{"formula": "VNiSi", "sg": "F-43m", "case": "(110) surface, 9.6 Å film", "xc": "MACE-MPA-0 (machine-learned potential)", "surface energy [J/m²]": 1.94}
{"formula": "silver indium selenide AgInSe2", "sg": "P4/nmm, tetragonal", "case": "(100) face, t_film = 3.9 Å", "xc": "PBE+D3(BJ)", "remark": "doubtful: it includes the strain energy of another functional's geometry", "surface energy [J/m²]": 0.36}
{"formula": "indium gallium nitride InGaN2", "sg": "P3m1, trigonal", "case": "neutral vacant In site (site 1 of 3), relative to the pure elements, supercell of 36 atoms", "xc": "PBEsol", "defect formation energy [eV]": 6.24}
{"formula": "intermetallic WMo", "sg": "Amm2, orthorhombic", "xc": "revPBE", "density of states within about 0.4 eV of the Fermi level [states/eV per atom]": 0.559}
{"formula": "CsBrF4", "sg": "Immm, orthorhombic", "case": "neutral vacant F site (site 1 of 3), calculated in a cell of 24 atoms", "xc": "LDA", "calculated widest gap near the Fermi level [eV]": 1.745, "calculated gap between filled and empty levels [eV]": 0.884}
{"formula": "titanium niobium oxide TiNbO4", "sg": "I-4m2, tetragonal", "case": "(100) face, t_film = 3.9 Å", "xc": "PBE", "net moment [μB per atom]": 0.00}
{"formula": "NbTiN2", "sg": "P-3m1", "case": "(10-10) surface, 7.6 Å film", "xc": "PBEsol", "density of states within about 0.2 eV of the Fermi level [states/eV per atom]": 0.570}
{"formula": "aluminum gallium oxide Al3GaO6", "sg": "Cm, monoclinic", "experiment": "Al3GaO6 (alloy, R-3c): band gap 7.88 eV (film, XPS energy-loss onset)", "xc": "PBEsol", "calculated widest gap near the Fermi level [eV]": 3.828, "calculated gap between filled and empty levels [eV]": 3.828}
{"formula": "niobium selenide NbSe2", "sg": "P6_3/mmc, hexagonal", "case": "nanosheet, layer number N = 1", "xc": "r2SCAN+D3(BJ)-ATM", "cleavage energy [J/m²]": 0.33}
{"formula": "α-cristobalite SiO2", "sg": "P41212", "case": "(001) surface, 5.3 Å film", "experiment": "SiO2 (amorphous): electron affinity 0.9 eV (300 K, approximate)", "xc": "HSE06@PBE", "electron affinity [eV]": 3.93}
{"formula": "Mo3SeS5", "sg": "Cm", "case": "sheet, 1 layer", "xc": "PBE+D3(BJ)", "cleavage energy [J/m²]": 0.53}
{"formula": "M'-YTaO4", "case": "neutral Y on the Ta site, relative to the pure elements, supercell of 24 atoms", "xc": "PBEsol", "remark": "doubtful", "defect formation energy [eV]": 4.24}
{"formula": "IrPdSi2", "sg": "Pmn21", "case": "(100) surface, 7.0 Å film", "xc": "PBE", "remark": "doubtful: it includes the strain energy of another functional's geometry", "surface energy [J/m²]": 1.88}
{"formula": "Mg2CdO3", "sg": "I4/mmm", "case": "(110) surface, 6.7 Å film", "xc": "PBE", "ionization potential [eV]": 4.56}
{"formula": "SnSi2CGe2", "sg": "Imm2", "case": "(100) surface, 5.8 Å film", "xc": "PBEsol", "remark": "doubtful: it includes the strain energy of another functional's geometry", "surface energy [J/m²]": 1.21}
{"formula": "MgCdZr2Ni4In2", "sg": "Amm2, orthorhombic", "xc": "PBEsol", "volume [Å³ per atom]": 16.5}
{"formula": "potassium silver indium selenide KAgIn2Se4", "sg": "I-4, tetragonal", "xc": "PBE", "mean electron mass [electron masses]": 0.12}
{"formula": "gold lanthanum oxide AuLaO2", "sg": "P6_3/mmc, hexagonal", "case": "Mg replacing La, on 1 of 8 sublattice sites", "xc": "PBEsol", "remark": "doubtful: the moment doesn't fit the electron count, so bands are partly filled on this k-mesh", "net spin moment of the cell [μB]": 0.875, "largest spin moment on one atom [μB]": 0.058}
{"formula": "Cu2Mn2AsSb", "sg": "P4mm, tetragonal", "case": "neutral vacant Cu site, calculated in a cell of 24 atoms", "xc": "PBEsol", "density of states within about 0.4 eV of the Fermi level [states/eV per atom]": 0.437, "spin polarisation near the Fermi level [%]": -1.65, "net spin moment of the cell [μB]": 1.059, "largest spin moment on one atom [μB]": 3.456}
{"formula": "Pd2GeSi (010)", "sg": "Pmc2_1, orthorhombic", "case": "t_film = 18.8 Å", "xc": "r2SCAN", "density of states within about 0.2 eV of the Fermi level [states/eV per atom]": 0.381}
{"formula": "tin silicide SnSi2", "sg": "I-4m2, tetragonal", "case": "(100) face, 8.2 Å layer with hydrogen surface passivation", "xc": "LDA", "ionization potential [eV]": 4.60}
{"formula": "cubic GaP (110)", "case": "t_film = 3.8 Å", "experiment": "bulk GaP (F-43m): band gap 2.26 eV (300 K)", "xc": "HSE06", "calculated band gap [eV]": 2.56}
{"formula": "hexagonal close-packed Tl (0001)", "case": "t_film = 8.3 Å", "experiment": "Tl (phase not stated): mean surface energy 0.56 J/m² (553 K)", "xc": "PBE", "surface energy [J/m²]": 0.28}
{"formula": "InGa3Se2S2", "sg": "P3m1, trigonal", "case": "P replacing S (next to 3 Ga), on 1 of 8 sublattice sites", "xc": "PBE+D3(BJ)", "lattice constant a [Å]": 3.768, "lattice constant c [Å]": 15.70, "mean distance from the doped site to its 3 nearest neighbours [Å]": 2.343, "change in volume per atom [%]": -0.703}